vdW-DF2 gives orthorhombic lead bismuth sulfide (PbBi2S4) (Pnma, no. 62) (remark: it relaxed far from the starting structure) a calculated VBM–CBM gap of 1.08 eV. r2SCAN with its own U and V predicts that spinel cadmium iron oxide (on the r2SCAN+U structure) has a calculated VBM–CBM gap of 2.85 eV. Measurements on it find a band gap of 2.3 eV (n-type). PBE gives orthorhombic cesium yttrium cadmium selenide (CsYCdSe3) (Cmcm, no. 63) a formation energy from the elements of -1.39 eV/atom. BLYP predicts that ErVO4 (I41/amd) has a volume of 13.7 Å3/atom. Measurements on it find a volume of 13.17 Å³/atom (diffraction). RPBE gives B2 RhY (Pm-3m, no. 221) an a of 3.464 Å. Experiment gives it a = 3.409 Å. optB86b-vdW predicts that 3C-carborundum has a formation energy from the elements of -0.27 eV/atom. Experimentally, SiC (F-43m) has a formation enthalpy of -65.3 kJ/mol (β, cubic, 298 K). LDA predicts that CsOs2O6 (Fd-3m) has a formation energy from the elements of -1.57 eV/atom. HSE06 predicts that portlandite calcium dihydroxide (remark: the highest of several in any direction) has a longitudinal-optical (LO) phonon frequency at the Brillouin zone center of 3884 cm⁻¹. RPBE gives infinite-layer LaNiO2 (remark: in its own antiferromagnetic order) a net magnetic moment μ of 0.00 μ_B/atom. PBE0 gives orthorhombic thallium titanyl phosphate (TlTiO(PO4)) (Pna2_1, no. 33) an a of 12.978 Å, a b-axis length of 6.511 Å and a lattice parameter c of 10.563 Å. Experimentally, it has a = 12.906, b = 6.468, c = 10.519 Å (293 K, diffraction, on the paper's own axes). RPBE gives tetragonal iron germanide (Fe2Ge3) (P-4c2, no. 116) a spin magnetic moment of Fe of 0.83 μ_B. LAK gives C15 Bi2Rb a longitudinal sound speed c_l of 2.34 km/s, a v_T of 1.11 km/s and a Debye temperature of 109 K. Experimentally, it has a Debye temperature of 127 K (single crystal, calorimetric, low-temperature specific heat). rVV10 predicts that monoclinic EuKPSe4 (P2_1/m, no. 11) has a volume of 29.2 Å3/atom. In the lab, it shows a volume of 29.30 Å³/atom (173 K, diffraction). revPBE predicts that orthorhombic potassium cyanide (KCN) (Pmmn, no. 59) (remark: in the model cell's axes, which needn't be the real crystal's) has a single-crystal elastic constant C11 of 20.9 GPa, a single-crystal elastic constant C12 of 4.3 GPa, a single-crystal elastic constant C13 of 11.0 GPa, a single-crystal elastic constant C33 of 29.6 GPa, a single-crystal elastic constant C44 of 1.0 GPa and a single-crystal elastic constant C66 of 4.8 GPa. r2SCAN+D3 gives monoclinic Cl7Nb3Se5 (P2_1/m, no. 11) a formation energy from the elements of -1.22 eV/atom. r2SCAN predicts that D022 VPt3 (I4/mmm) has a volume of 14.7 Å3/atom. As measured, it has a volume of 14.36 Å³/atom (diffraction). r2SCAN+D4 predicts that Ag2VI3O11 (Pbca) has a volume of 14.0 Å3/atom. HSEsol gives B2 ScIr (Pm-3m) a volume of 16.1 Å3/atom. Experiment gives it a volume of 16.48 Å³/atom (diffraction). revPBE+D3 predicts that romarchite (tin(II) oxide) has an a of 3.835 Å and a lattice parameter c of 4.669 Å. Experimentally, it has a = 3.81, c = 4.82 Å (B10 type). B3LYP gives AlCNb2 MAX phase (P6_3/mmc, no. 194) a shear modulus of a randomly oriented polycrystal of 115 GPa, an isotropic modulus of elasticity E of 279 GPa, a polycrystalline Poisson's ratio ν of 0.214, a single-crystal elastic constant C11 of 298 GPa, a single-crystal elastic constant C12 of 77.0 GPa and a single-crystal elastic constant C13 of 106 GPa. As measured, it has a shear modulus of 117 GPa (polycrystal, ultrasonic speeds of sound), a Young's modulus of 286 GPa and a Poisson's ratio of 0.21 (polycrystal, ultrasonic speeds of sound). vdW-DF3-opt2 gives defect chalcopyrite zinc gallium sulfide a formation energy from the elements of -0.78 eV/atom. r2SCAN-L gives CaF2-type cobalt disilicide a volume of 12.7 Å3/atom. When it is measured, the volume is 12.87 Å³/atom (diffraction). rev-vdW-DF2 gives trigonal Pd-In compound Pd2In3 (P-3m1, no. 164) an a of 4.565 Å and a lattice parameter c of 5.591 Å. In the lab, it shows a = 4.52, c = 5.49 Å (D5_13). PBE predicts that calcite-type vanadium(III) borate has a net magnetic moment μ of 0.40 μ_B/atom. In experiments on it, the saturation moment per atom is 0.362 μB (single crystal, static magnetisation). revPBE predicts that BaMgF4 (Cmc21) has an optical dielectric constant of 2.22. r2SCAN+rVV10 predicts that cubic yttrium platinum antimonide (YPtSb) (F-43m, no. 216) has a volume of 23.5 Å3/atom. In experiments on it, the volume is 23.05 Å³/atom (diffraction). LAK gives scheelite-type SrMoO4 (I41/a) an a of 5.436 Å and a lattice parameter c of 12.073 Å. In experiments on it, a = 5.396, c = 12.023 Å (scheelite, 303 K, X-ray powder diffraction). AM05 predicts that monoclinic EuGeKS4 (P2_1, no. 4) has a spin magnetic moment of Eu of 6.36 μ_B. r2SCAN predicts that orthorhombic perovskite barium zirconium trisulfide has a calculated minimum direct band gap of 1.37 eV. In the lab, it shows a band gap of 1.92 eV (single crystal, 295 K, band-to-band photoluminescence). MS2 gives rhombohedral O12P3RbTi2 (R-3c, no. 167) a volume of 13.2 Å3/atom. When it is measured, the volume is 12.97 Å³/atom (295 K, diffraction). r2SCAN+rVV10 gives rutile osmium(IV) oxide a calculated VBM–CBM gap of 0.00 eV. PBEsol predicts that full-Heusler Co2FeGe has a spin magnetic moment of Co of 1.33 μ_B and a spin magnetic moment of Fe of 2.75 μ_B. When it is measured, the ordered moment is 2.56 μB (for Fe, 5 K, powder neutron diffraction).